First-principles data

Pt2B (space group P4/mmm) by MACE-MPA-0 (machine-learned potential) => Voigt–Reuss–Hill shear modulus 63.02 GPa, modulus of elasticity (Hill average) 175.2 GPa, ω_max(Γ) of the simulation cell 269.9 cm^-1, isotropic Poisson ratio (VRH) 0.390
RhLi2Ga intermetallic (space group P21/m, monoclinic) by PET-OMAD-S (machine-learned potential) => Voigt–Reuss–Hill shear modulus 29.79 GPa, modulus of elasticity (Hill average) 78.05 GPa, ω_max(Γ) of the simulation cell 465.6 cm^-1, isotropic Poisson ratio (VRH) 0.310, polycrystalline longitudinal sound velocity 4.343 km s⁻¹, vt (polycrystal) 2.279 km s⁻¹
yttrium tin germanide Y2SnGe (space group C2/m, monoclinic), superlattice with a 2 + 2 repeat by PET-MAD-S 1.6 (machine-learned potential) => Voigt–Reuss–Hill shear modulus 42.07 GPa, modulus of elasticity (Hill average) 104.0 GPa, isotropic Poisson ratio (VRH) 0.236, polycrystalline longitudinal sound velocity 4.482 km s⁻¹, vt (polycrystal) 2.635 km s⁻¹, θD from the mean sound velocity 296.2 K
BaLiAs (space group Cmcm) by PET-MAD-S 1.6 (machine-learned potential) => Voigt–Reuss–Hill shear modulus 18.20 GPa, modulus of elasticity (Hill average) 45.23 GPa, ω_max(Γ) of the simulation cell 609.0 cm^-1, isotropic Poisson ratio (VRH) 0.243, polycrystalline longitudinal sound velocity 3.720 km s⁻¹, vt (polycrystal) 2.168 km s⁻¹
Ti2Fe4AlGa intermetallic (space group P4/mmm, tetragonal), superlattice with a 1 + 1 repeat by PET-OMat-S (machine-learned potential) => Voigt–Reuss–Hill shear modulus 88.14 GPa, modulus of elasticity (Hill average) 220.9 GPa, elastic stiffness constant C11 273.3 GPa, elastic stiffness constant C12 60.83 GPa, elastic stiffness constant C13 98.72 GPa, elastic stiffness constant C33 284.2 GPa
C54-titanium disilicide by PET-OMat-S (machine-learned potential) => Voigt–Reuss–Hill shear modulus 104.4 GPa, modulus of elasticity (Hill average) 248.8 GPa, isotropic Poisson ratio (VRH) 0.192, polycrystalline longitudinal sound velocity 8.198 km s⁻¹, vt (polycrystal) 5.063 km s⁻¹, θD from the mean sound velocity 687.5 K; vs expt.: shear modulus 115 GPa, Young's modulus 255.6 GPa (orthorhombic), Poisson's ratio 0.24, longitudinal speed of sound 8.63 km/s (at room temperature, from the elastic constants, on a single crystal), transverse speed of sound 5.34 km/s (at room temperature, from the elastic constants, on a single crystal), Debye temperature 662 K (single crystal, calorimetric, T^3 term of the specific heat)
CsKBa2Sb2 (space group P-6m2), 2 + 2 superlattice by hybrid DFT (HSE06) => Voigt–Reuss–Hill shear modulus 14.28 GPa, modulus of elasticity (Hill average) 35.33 GPa, isotropic Poisson ratio (VRH) 0.237, polycrystalline longitudinal sound velocity 2.977 km s⁻¹, vt (polycrystal) 1.747 km s⁻¹, θD from the mean sound velocity 167.5 K
Au2Zn3Cu3 intermetallic (space group Pmmn, orthorhombic), superlattice with a 2 + 2 repeat by PET-OMat-S (machine-learned potential) => Voigt–Reuss–Hill shear modulus 29.33 GPa, modulus of elasticity (Hill average) 81.16 GPa, isotropic Poisson ratio (VRH) 0.384, polycrystalline longitudinal sound velocity 3.713 km s⁻¹, vt (polycrystal) 1.613 km s⁻¹, θD from the mean sound velocity 223.1 K
Zr2Mn2Zn6CuHg (space group R3m, rhombohedral), superlattice with a 1 + 1 repeat by SevenNet-l3i5 (machine-learned potential) => Voigt–Reuss–Hill shear modulus 36.09 GPa, modulus of elasticity (Hill average) 95.63 GPa, elastic stiffness constant C11 142.0 GPa, elastic stiffness constant C12 69.50 GPa, elastic stiffness constant C13 62.94 GPa, elastic stiffness constant C33 144.7 GPa
Sc2Ag2Cu2InGa (space group P-4m2), 1 + 1 superlattice by PET-MAD-S 1.6 (machine-learned potential) => Voigt–Reuss–Hill shear modulus 31.76 GPa, modulus of elasticity (Hill average) 85.33 GPa, isotropic Poisson ratio (VRH) 0.343, polycrystalline longitudinal sound velocity 4.191 km s⁻¹, vt (polycrystal) 2.047 km s⁻¹, θD from the mean sound velocity 266.8 K
Mg2Cd4AlGa (space group Amm2), 1 + 1 superlattice by PET-OMAD-S (machine-learned potential) => Voigt–Reuss–Hill shear modulus 10.12 GPa, modulus of elasticity (Hill average) 28.54 GPa, ω_max(Γ) of the simulation cell 255.0 cm^-1, isotropic Poisson ratio (VRH) 0.411, polycrystalline longitudinal sound velocity 3.297 km s⁻¹, vt (polycrystal) 1.282 km s⁻¹
Co8NiPd intermetallic (space group Pmmn, orthorhombic), superlattice with a 2 + 2 repeat by EAM (force field) => Voigt–Reuss–Hill shear modulus 59.44 GPa, modulus of elasticity (Hill average) 160.2 GPa, isotropic Poisson ratio (VRH) 0.348, polycrystalline longitudinal sound velocity 5.281 km s⁻¹, vt (polycrystal) 2.553 km s⁻¹, θD from the mean sound velocity 377.5 K
zinc-blende cadmium selenide (space group F-43m, cubic) by DFT-PBEsol => Voigt–Reuss–Hill shear modulus 15.31 GPa, modulus of elasticity (Hill average) 41.86 GPa, elastic stiffness constant C11 63.94 GPa, elastic stiffness constant C12 46.70 GPa, elastic stiffness constant C44 22.49 GPa, isotropic Poisson ratio (VRH) 0.367; vs expt.: CdSe (F-43m): Young's modulus 53 GPa (film, on GaSb (211)B substrate, nanoindentation); CdSe (P63mc): shear modulus 15.3 GPa, Poisson's ratio 0.37
Os4Ga (space group I4/m) by PET-MAD-S 1.6 (machine-learned potential) => Voigt–Reuss–Hill shear modulus 155.7 GPa, modulus of elasticity (Hill average) 402.4 GPa, elastic stiffness constant C11 475.3 GPa, elastic stiffness constant C12 270.9 GPa, elastic stiffness constant C13 225.8 GPa, elastic stiffness constant C33 503.9 GPa
ZrPtCuIn intermetallic (space group P42/mmc, tetragonal) by MACE-MPA-0 (machine-learned potential) => Voigt–Reuss–Hill shear modulus 39.78 GPa, modulus of elasticity (Hill average) 108.9 GPa, elastic stiffness constant C11 206.3 GPa, elastic stiffness constant C12 76.21 GPa, elastic stiffness constant C13 129.2 GPa, elastic stiffness constant C33 161.9 GPa
molybdenum tungsten oxide MoWO6 (space group P3, trigonal), superlattice with a 1 + 1 repeat by PET-MAD-S 1.6 (machine-learned potential) => Voigt–Reuss–Hill shear modulus 58.55 GPa, modulus of elasticity (Hill average) 143.3 GPa, ω_max(Γ) of the simulation cell 972.6 cm^-1, isotropic Poisson ratio (VRH) 0.224, polycrystalline longitudinal sound velocity 5.065 km s⁻¹, vt (polycrystal) 3.020 km s⁻¹
TiNbFe3Pt3 intermetallic (space group Pmmm, orthorhombic), superlattice with a 2 + 2 repeat by MACE-MPA-0 (machine-learned potential) => Voigt–Reuss–Hill shear modulus 95.30 GPa, modulus of elasticity (Hill average) 248.1 GPa, isotropic Poisson ratio (VRH) 0.301, polycrystalline longitudinal sound velocity 5.059 km s⁻¹, vt (polycrystal) 2.697 km s⁻¹, θD from the mean sound velocity 370.8 K
Mn2Co4SiGe (space group P4/mmm, tetragonal), superlattice with a 1 + 1 repeat by MACE-MPA-0 (machine-learned potential) => Voigt–Reuss–Hill shear modulus 94.86 GPa, modulus of elasticity (Hill average) 244.8 GPa, isotropic Poisson ratio (VRH) 0.290, polycrystalline longitudinal sound velocity 6.285 km s⁻¹, vt (polycrystal) 3.417 km s⁻¹, θD from the mean sound velocity 504.2 K
MgZnC (space group R-3m), 4 + 4 superlattice by DFT-PBEsol => Voigt–Reuss–Hill shear modulus 81.76 GPa, modulus of elasticity (Hill average) 198.5 GPa, isotropic Poisson ratio (VRH) 0.214, polycrystalline longitudinal sound velocity 6.983 km s⁻¹, vt (polycrystal) 4.213 km s⁻¹, θD from the mean sound velocity 602.1 K
Ag2Cd2InGa intermetallic (space group Pm, monoclinic) by MACE-MPA-0 (machine-learned potential) => Voigt–Reuss–Hill shear modulus 6.85 GPa, modulus of elasticity (Hill average) 19.67 GPa, ω_max(Γ) of the simulation cell 126.0 cm^-1, isotropic Poisson ratio (VRH) 0.435, polycrystalline longitudinal sound velocity 2.665 km s⁻¹, vt (polycrystal) 0.904 km s⁻¹
CuAu-ordered copper indium sulfide (space group P-4m2, tetragonal) by PBEsol+D3(BJ) => Voigt–Reuss–Hill shear modulus 25.29 GPa, modulus of elasticity (Hill average) 68.88 GPa, elastic stiffness constant C11 129.9 GPa, elastic stiffness constant C12 48.43 GPa, elastic stiffness constant C13 71.95 GPa, elastic stiffness constant C33 102.2 GPa
MoPt2-type VPt2 by PET-MAD-S 1.6 (machine-learned potential) => Voigt–Reuss–Hill shear modulus 100.3 GPa, modulus of elasticity (Hill average) 261.1 GPa, isotropic Poisson ratio (VRH) 0.301, polycrystalline longitudinal sound velocity 4.565 km s⁻¹, vt (polycrystal) 2.434 km s⁻¹, θD from the mean sound velocity 332.6 K
wurtzite GaAs (space group P63mc) by DFT-PBEsol => Voigt–Reuss–Hill shear modulus 42.78 GPa, modulus of elasticity (Hill average) 106.6 GPa, elastic stiffness constant C11 132.9 GPa, elastic stiffness constant C12 45.25 GPa, elastic stiffness constant C13 29.14 GPa, elastic stiffness constant C33 155.1 GPa; vs expt.: GaAs (F-43m): Young's modulus 118 GPa; GaAs (phase not stated): shear modulus 46.6 GPa (isotropic average)
MgZnO2 (space group P3m1), 2 + 2 superlattice by PET-OMat-S+D3(BJ) (machine-learned potential) => Voigt–Reuss–Hill shear modulus 44.51 GPa, modulus of elasticity (Hill average) 119.4 GPa, isotropic Poisson ratio (VRH) 0.341, polycrystalline longitudinal sound velocity 6.627 km s⁻¹, vt (polycrystal) 3.254 km s⁻¹, θD from the mean sound velocity 475.0 K